DFT results

rock-salt LiCl (space group Fm3̄m, no. 225), ε = +2% along [111], all other strain components zero by BLYP → softest optical mode frequency at q = 0 (negative if unstable) 96.54 cm⁻¹
Sc₃Al₂InN₆ (space group C2/m, no. 12) by MACE-MPA-0 (machine-learned potential) → softest optical mode frequency at q = 0 (negative if unstable) -219.1 cm⁻¹
GeSiO₄ (space group Cmmm, no. 65) by r2SCAN → softest optical mode frequency at q = 0 (negative if unstable) 194.7 cm⁻¹, mean electronic dielectric constant ε_∞ 3.608
V₄MoCAs₄ (space group P3m1, no. 156) by PET-OMat-S (machine-learned potential) → softest optical mode frequency at q = 0 (negative if unstable) 80.64 cm⁻¹
SnS₂, freestanding sheet by r2SCAN → softest optical mode frequency at q = 0 (negative if unstable) 201.6 cm⁻¹
In₃PAs₂ (space group P3m1, no. 156), +1% axial strain in the [0001] direction by PBE → softest optical mode frequency at q = 0 (negative if unstable) 38.14 cm⁻¹
alpha-cristobalite SiO₂ (space group P4₁2₁2, no. 92) by PBEsol → softest optical mode frequency at q = 0 (negative if unstable) 45.24 cm⁻¹, mean electronic dielectric constant ε_∞ 2.254 [expt.: electronic permittivity 2.2 (along c)]
LiAlO2 (space group Pna21) by PBEsol → softest optical mode frequency at q = 0 (negative if unstable) 189.2 cm⁻¹, mean electronic dielectric constant ε_∞ 2.844, directionally averaged long-wavelength refractive index 1.686 [expt.: refractive index 1.615 (orthorhombic, at 589 nm, greatest principal value)]
TiW (space group Cmmm, no. 65), ε_biax = -3% in the (001) plane, all other strains zero by MACE-MPA-0 (machine-learned potential) → softest optical mode frequency at q = 0 (negative if unstable) 146.7 cm⁻¹
Be₃La₂Sb₄ (space group P6̄m2, no. 187) by PET-MAD-S 1.6 (machine-learned potential) → softest optical mode frequency at q = 0 (negative if unstable) 26.05 cm⁻¹
Al₂NP (space group R3m, no. 160), under +2.25% shear between [0001] and [11̄00] by MACE-MPA-0+D3(BJ) (machine-learned potential) → softest optical mode frequency at q = 0 (negative if unstable) 152.0 cm⁻¹
BAlSb2 (space group P-4m2), +1.2% uniaxial strain along [110] by MACE-MPA-0 (machine-learned potential) → softest optical mode frequency at q = 0 (negative if unstable) 80.70 cm⁻¹
BN, freestanding sheet, uniaxially strained by +1.2% along a shortest lattice vector by non-SCC DFTB+LJ (tight binding) → softest optical mode frequency at q = 0 (negative if unstable) 708.8 cm⁻¹
B2 CoSi, under biaxial strain of +3.6% in the (111) plane by PBE → softest optical mode frequency at q = 0 (negative if unstable) 180.4 cm⁻¹
LaPd₂As₂ (space group P4/mmm, no. 123) by PET-OMat-S (machine-learned potential) → softest optical mode frequency at q = 0 (negative if unstable) 74.40 cm⁻¹
PtNiSi (space group F-43m) by r2SCAN → softest optical mode frequency at q = 0 (negative if unstable) 209.3 cm⁻¹
HfSSe (space group C2/m, no. 12), at a pressure of 6 GPa by PET-MAD-S 1.6+D3(BJ) (machine-learned potential) → softest optical mode frequency at q = 0 (negative if unstable) 59.51 cm⁻¹
MoTaW₂ (space group P4/mmm, no. 123) by EAM (force field) → softest optical mode frequency at q = 0 (negative if unstable) 125.3 cm⁻¹
SnSi₃ (space group P4̄m2, no. 115) by GFN1-xTB (tight binding) → softest optical mode frequency at q = 0 (negative if unstable) 74.01 cm⁻¹
BaNi₂GeAs (space group C2/m, no. 12) by SevenNet-0 (machine-learned potential) → softest optical mode frequency at q = 0 (negative if unstable) 34.22 cm⁻¹
InGaTe₂ (space group I222, no. 23) by PBE → softest optical mode frequency at q = 0 (negative if unstable) -53.27 cm⁻¹
Bi₂Te₂S (space group R3̄m, no. 166) by PBE+D3(BJ) → softest optical mode frequency at q = 0 (negative if unstable) 40.83 cm⁻¹
WC-type VN by PBEsol → softest optical mode frequency at q = 0 (negative if unstable) 574.6 cm⁻¹
AlB3N4 (space group Imm2), at 3 GPa by GFN1-xTB (tight binding) → softest optical mode frequency at q = 0 (negative if unstable) -325.1 cm⁻¹
Nb₃P (space group I4̄2m, no. 121) by PET-OMat-S (machine-learned potential) → softest optical mode frequency at q = 0 (negative if unstable) -57.34 cm⁻¹
SiC₂ (space group P3̄m1, no. 164), under biaxial strain of -1% in the (0001) plane by PET-OMAD-S (machine-learned potential) → softest optical mode frequency at q = 0 (negative if unstable) 188.2 cm⁻¹
Al2AsSb (space group P-4m2), -1% uniaxial strain along [110] by PBEsol → softest optical mode frequency at q = 0 (negative if unstable) 73.27 cm⁻¹
BiSb (space group R3m, no. 160) by LDA → softest optical mode frequency at q = 0 (negative if unstable) 76.69 cm⁻¹
MgAl₃ (space group Cmmm, no. 65), under biaxial strain of +1.5% in the (001) plane by MEAM (force field) → softest optical mode frequency at q = 0 (negative if unstable) 126.2 cm⁻¹
L12 TaIr₃, under biaxial strain of +1.5% in the (001) plane by vdW-DF-C09 → softest optical mode frequency at q = 0 (negative if unstable) 118.9 cm⁻¹
SrPbZr₂O₆ (space group I4̄2m, no. 121), under biaxial strain of -1.5% in the (001) plane by PBEsol → softest optical mode frequency at q = 0 (negative if unstable) -74.86 cm⁻¹
BiScSe₂Te (space group R3m, no. 160) by PET-MAD-S 1.6+D3(BJ) (machine-learned potential) → softest optical mode frequency at q = 0 (negative if unstable) 44.31 cm⁻¹